GGA-PBEsol gives the Hf2CSi(100) surface (Imm2, no. 44) (t_film = 7.7 Å) a vacuum work function of 3.92 eV. LDA predicts that the NbAsP(100) surface (C2/m, no. 12) (t_film = 4.0 Å) has a vacuum work function of 4.52 eV. r²SCAN predicts that the (11-20) surface plane of Co2NiSi6 (cobalt nickel silicide) (P-3m1, no. 164) (t_film = 5.7 Å) has a vacuum work function of 4.94 eV. GGA-PBE gives the bcc Ta(110) surface (t_film = 16.3 Å) a vacuum work function of 4.28 eV. Experiment gives the (110) surface of Ta (Im-3m) a work function of 4.8 eV (bcc, (110) face). rev-vdW-DF2 gives the (010) surface plane of FeNiB2 (iron nickel boride) (P21/m, no. 11) (t_film = 9.1 Å) a vacuum work function of 5.54 eV. GGA-PBEsol predicts that the intermetallic Pd3Ni(001) surface (C2/c, no. 15) (t_film = 4.4 Å) has a vacuum work function of 5.27 eV. GGA-PBEsol gives the intermetallic PtAu(11-20) surface (R-3m, no. 166) (t_film = 4.2 Å) a vacuum work function of 5.24 eV. RPBE predicts that the MnP-type NiGe(001) surface (t_film = 11.5 Å) has a vacuum work function of 4.12 eV. LDA gives the zinc blende GaBi(110) surface (t_film = 13.4 Å) a vacuum work function of 4.13 eV. GGA-PBE predicts that the intermetallic Ru2PtNi(010) surface (C2/m, no. 12) (t_film = 6.7 Å) has a vacuum work function of 4.72 eV. GGA-PBEsol predicts that the (100) surface plane of TaNbN (tantalum niobium nitride) (P4/nmm, no. 129) (t_film = 6.2 Å) has a vacuum work function of 3.70 eV. GGA-PBEsol predicts that the (10-10) surface plane of ZrN (zirconium nitride) (P63/mmc, no. 194) (t_film = 5.5 Å) has a vacuum work function of 3.48 eV. Experiment gives ZrN (Fm-3m) a work function of 3.9 eV.